compound; symmetry; theory; compression modulus [GPa]; expt.
filled skutterudite CeFe4P12; Im-3; HSEsol; 177; bulk modulus = 162 GPa (filled skutterudite, high-pressure X-ray diffraction)
ferroelectric sodium nitrite; -; r2SCAN, Reuss's bound at 300 K; 23; bulk modulus = 21.9 GPa (single crystal, diamond-anvil single-crystal XRD)
B2 cobalt aluminide; -; PBEsol; 195; bulk modulus = 162 GPa (CsCl type)
spinel zinc chromite; -; vdW-DF-cx; 191; bulk modulus = 183.1 GPa (spinel)
chalcopyrite copper aluminum disulfide; I-42d; AM05; 88; bulk modulus = 99 GPa (300 K, X-ray diffraction under pressure)
monoclinic Mg7Si4O14(OH)2; C2; PBE0; 143; Mg1.75SiH0.5O4 (alloy, hydrous wadsleyite, Imma): bulk modulus = 153 GPa (single crystal, 298 K, K0' fixed at 4, X-ray diffraction)
wurtzite cadmium selenide; P63mc; PBE0; 51; bulk modulus = 53 GPa (wurtzite)
orthorhombic indium vanadate; -; revTPSS; 78; bulk modulus = 69 GPa (CrVO4-type)
scheelite zirconium germanate; -; revPBE; 189; bulk modulus = 238 GPa
cubic gallium phosphide; -; r2SCAN, Reuss's bound at 300 K; 86; bulk modulus = 88.7 GPa (zincblende)
cubic carbon; Fd-3m; AM05; 452; bulk modulus = 443 GPa (diamond, polycrystal, CVD diamond)
rhombohedral Bi2Se3; R-3m; PBE, Reuss's bound, as under hydrostatic pressure; 3; bulk modulus = 53 GPa (rhombohedral tetradymite, 300 K, high-pressure powder XRD)